Simulation summary

Crystal	Space group	System	Theory	Remark	Cell volume per atom [Å3/atom]	observed
O3-type NaCrO2	-	-	LDA	not the ground state	9.7	-
ZnSnO2	P4mm	-	LDA	-	15.8	-
BaSrZr2O6	P4/mmm, No. 123	-	rigid-ion Morse (force field)	-	14.6	-
ordered Ga0.375Al0.625As	P3m1, No. 156	ordering with P3m1 symmetry, 25% of pairs unlike	PBE	-	23.6	-
ordered PbS0.5Se0.5	R-3m, No. 166	-	PBE	-	28.4	-
InAlGa2O6	Cm	+2.4% uniaxial strain along [100]	PBEsol	-	10.8	-
EuFe2PAs	I4mm	-0.8% uniaxial strain along [100]	PBE	-	16.1	-
Pb2CdSe3	Immm, No. 71	-	PET-OMat-S (machine-learned potential)	-	27.9	-
CrVCN	Cm, No. 8	-	MACE-MPA-0 (machine-learned potential)	not the ground state	8.6	-
graphite (C)	P63/mmc	-	optB88-vdW	-	8.7	volume = 8.82 Å³/atom (diffraction)
WSn2	P6_222, No. 180	-	PBEsol	-	19.5	-
Sc2LuAlO6	R3	-	RPBE	-	11.7	-
ordered In0.5Ga0.5N	Cm, No. 8	-	PBEsol	-	13.3	-
Al2Au	I4/mcm, No. 140	-	PBEsol	-	17.2	Al2Au (Fm-3m): volume = 18.00 Å³/atom (diffraction)
YHg	Fm-3m, No. 225	-	LDA	-	26.6	YHg (Pm-3m): volume = 24.92 Å³/atom (diffraction)
TaRu3O8	Cmmm	-	GFN1-xTB (tight binding)	doubtful: it relaxed to a cell whose proportions differ from the given one's by over 8%	10.8	-
GaAl2AsSb2	Imm2, No. 44	-	r2SCAN	-	27.1	-
ordered GaTe0.5Se0.5	P-6m2, No. 187	-	rVV10	-	28.5	-
AgInHf2O6	P4/mmm, No. 123	-	SCAN	-	13.0	-
NaScHf2O6	I-42m, No. 121	pressure: 4 GPa	CHGNet 0.3.0 (machine-learned potential)	-	12.2	-
PtNi7Ge7Si	Cm, No. 8	biaxially strained by +1.6% in the (001) plane	PBEsol	-	13.5	-
Ga3NAs2	P3m1, No. 156	+0.5% strain applied along the [0001] axis	PBE	-	19.7	-
GeBiSbSe4	R3m	+0.75% biaxial strain in the (0001) plane	PET-OMat-S (machine-learned potential)	doubtful: it relaxed to a cell whose proportions differ from the given one's by over 8%	25.9	-
CaLa2TiO6	P2_1/c, No. 14	-0.75% strain applied along the [010] axis	PBEsol	-	13.3	-
ScBi2SbS6	R3m	-	PET-OMAD-S+D3(BJ) (machine-learned potential)	-	22.5	-
KTlI2	P-3m1	-	PBE	-	46.1	-
AlCu	R-3m	-	PBEsol	-	13.4	AlCu (C2/m): volume = 14.03 Å³/atom (diffraction)
LiAlCo4Se8	F-43m, No. 216	-	LDA	-	17.8	-
GaSn11	Cm, No. 8	biaxially strained by -1.6% in the (001) plane	PBEsol	-	25.7	-
ordered Ga0.8Al0.2As	I-4, No. 82	-	PBEsol	-	23.0	-
Nb6AlSiC4	P-6m2, No. 187	-	PBEsol	-	13.0	-
Zr2Si3O10	C2, No. 5	-	MACE-MPA-0 (machine-learned potential)	-	28.1	-